Calculations on CuKCl₃ [C2/m] with HSE06 yield a volume of 29.6 Å³/atom. When CuKCl3 (P21/c) is measured, the volume is 24.06 Å³/atom (diffraction).
Calculations on P₂NBr₇ [C2/m] with r2SCAN+rVV10 yield a volume of 31.8 Å³/atom.
Calculations on Sr2ScSbO6 [R-3] with r2SCAN yield a volume of 13.0 Å³/atom.
Calculations on CrLiH₂ [P4/mmm] with r2SCAN yield a volume of 9.6 Å³/atom.
With r2SCAN+rVV10, we obtain for CrLiCs₂I₆ [P3̄m1] a volume of 38.2 Å³/atom.
Calculations on InN with r2SCAN yield a volume of 15.6 Å³/atom. Experiment gives it a volume of 15.39 Å³/atom (diffraction).
Calculations on U₂GeN₂ [I4/mmm] with PBE yield a volume of 16.8 Å³/atom.
With r2SCAN, we obtain for FeCuSr₂N₂ [P4₂/mnm] a volume of 17.6 Å³/atom.
Calculations on AuCrS2 [P63/mmc] with r2SCAN yield a volume of 19.3 Å³/atom. Experimentally, AuCrS2 (R3m) has a volume of 18.78 Å³/atom (diffraction).
Calculations on PbFCl-type LaSeF with r2SCAN yield a volume of 20.6 Å³/atom.
With r2SCAN+U, we obtain for CdI2-type NiO₂ a volume of 10.3 Å³/atom.
With r2SCAN, we obtain for BiRbO₃ [P3] a volume of 18.7 Å³/atom.